DFT results

formula & space group & system & theory & remark & result & observed \\
\hline
Ti2Nb2VN5 & I4mm & +2% biaxial strain in the (100) plane & DFT (PBEsol) & - & unit-cell parameter c 21.77 angstrom; theoretical density 6.733 g/cm³; average nearest-neighbor distance 2.103 angstrom; shortest center-to-vertex distance in the Nb coordination polyhedron 2.092 angstrom; longest Nb–X distance (X = first-shell neighbor) 2.272 angstrom; perpendicular strain ε_⊥ along the (100) normal -1.581 % & - \\
LaYH6O6 & P-6, no. 174 & biaxially strained by +2.4% in the (0001) plane & DFT (PBEsol) & - & volume 9.5 Å3/atom & - \\
intermetallic In3Bi & Fm-3m, no. 225 & - & DFT (PBEsol) & - & ΔH_f 0.02 eV/atom & - \\
AgCuCl2 (silver copper chloride) & R3m, no. 160 & - & DFT (PBEsol) & - & volume 21.7 Å3/atom & - \\
Al7As4Sb3 & R3m, no. 160 & biaxially strained by -0.5% in the (0001) plane & PET-OMAD-S (machine-learned potential) & - & elastic strain energy 0.504 meV/atom; mean in-plane stress σ_∥ (positive = tensile) -0.634 GPa & - \\
Cd3CuSn2O8 (cadmium copper tin oxide) & Pm, no. 6 & - & DFT (PBE) & - & highest spin moment of any atom 0.673 μB & - \\
In2Al2BAs5 & Cm, no. 8 & biaxially strained by -2% in the (001) plane & PET-OMat-S+D3(BJ) (machine-learned potential) & - & volume 22.2 Å3/atom & - \\
LiAsF6 & R-3 & +3.38% shear strain between [11-20] and [1-100] & GW (G0W0@PBE) & - & calculated E_g 9.98 eV & - \\
intermetallic ZrMg2 & Fd-3m, no. 227 & - & DFT (PBEsol) & - & ΔH_f 0.18 eV/atom & - \\
Al3As2Sb & Imm2, no. 44 & uniaxial [010] strain of +2%, laterally clamped & MACE-MPA-0 (machine-learned potential) & - & elastic strain energy 3.567 meV/atom; uniaxial stress (+ tensile, − compressive) 2.213 GPa & - \\
Sr5In4Al & P4/mmm & - & SevenNet-l3i5 (machine-learned potential) & without LO-TO splitting & highest optical phonon frequency at Γ 143 1/cm & - \\
Al4Te2SeS & P3m1, no. 156 & - & PBEsol0 & - & calculated E_g 2.25 eV & - \\
Al2InGaO6 (aluminum indium gallium oxide) & R3, no. 146 & external pressure of 2 GPa & HSE06@PBE & - & calculated E_g 4.99 eV & - \\
LuYN2 (lutetium yttrium nitride) & P-6m2, no. 187 & external pressure of 5 GPa & HSE06+D3(BJ) & - & calculated lowest direct band-gap energy E_dir 1.881 eV & - \\
CuGaO2 & Pna21 & - & DFT (PBEsol) & - & calculated lowest direct band-gap energy E_dir 0.172 eV & band gap = 1.47 eV (powder, diffuse reflectance absorption edge) \\
TiVCN & R3m & - & PW91 & - & volume 9.4 Å3/atom & - \\